[HSE06] GeSe, sheet, +1.5% biaxial strain in its plane: computed direct band gap = 1.490 eV
[r2SCAN+D3(BJ)] TaPtS4 [P2/m], at 0.5 GPa: cell length a = 5.599 Å, b-axis lattice constant = 3.504 Å, c-axis lattice parameter = 5.991 Å, ρ = 7.124 g cm⁻³, ⟨d_NN⟩ = 2.420 Å, distance from tantalum to the closest atom in its first coordination shell = 2.429 Å
[SCAN] WMo3S3Te5 [Cm], +3.6% shear strain between [010] and [001]: computed VBM–CBM gap = 0.64 eV
[PET-MAD-S 1.6 (machine-learned potential)] MgAg4Sb2 [R-3m]: E_f = -0.04 eV per atom
[PBE] LiC [Immm], +2% biaxial strain in the (001) plane: min. optical phonon freq. at Γ (imag. as negative) = 277.0 cm^-1
[HSE06] MoTe2, sheet, +0.5% biaxial strain in its plane: computed direct band gap = 1.692 eV
[r2SCAN] BiPb [R-3m] (remark: doubtful): density of states within about 0.2 eV of the Fermi energy = 0.668 states/eV per atom
[SCAN] Pb2SeSO6 [Pm]: E_f = -1.34 eV per atom
[GFN1-xTB (tight binding)] GaAs [P63/mmc]: atomic volume = 19.8 Å3/atom [observed: GaAs (F-43m): volume = 22.59 Å³/atom (diffraction)]
[PET-OMat-S (machine-learned potential)] RuCoPd2Si8 [P4mm], +3% biaxial strain in the (001) plane: atomic volume = 15.2 Å3/atom
[MACE-MPA-0 (machine-learned potential)] PdCoSi2 [P4/mmm] (remark: doubtful: it relaxed to a cell whose proportions differ from the given one's by over 8%): atomic volume = 12.3 Å3/atom
[PBE] CdHg4Te5 [I-4m2]: E_f = -0.21 eV per atom
[r2SCAN] In6P5As [C222], -1.2% biaxial strain in the (001) plane: cell length a = 5.868 Å, b-axis lattice constant = 17.59 Å, c-axis lattice parameter = 6.015 Å, ρ = 4.912 g cm⁻³, ⟨d_NN⟩ = 2.555 Å, distance from indium to the closest atom in its first coordination shell = 2.548 Å
[revPBE] Co3NiV8 [Pm-3m] (remark: doubtful): maximum site-projected spin moment = 0.003 Bohr magnetons
[r2SCAN] TiF3, sheet, -2% biaxial strain in its plane: valence band maximum below the vacuum level = 5.22 eV
[rVV10] PbZnO2 [P4mm], +2.4% uniaxial strain along [110] (remark: doubtful: it includes the strain energy of another functional's geometry): strain energy = 0.585 meV/atom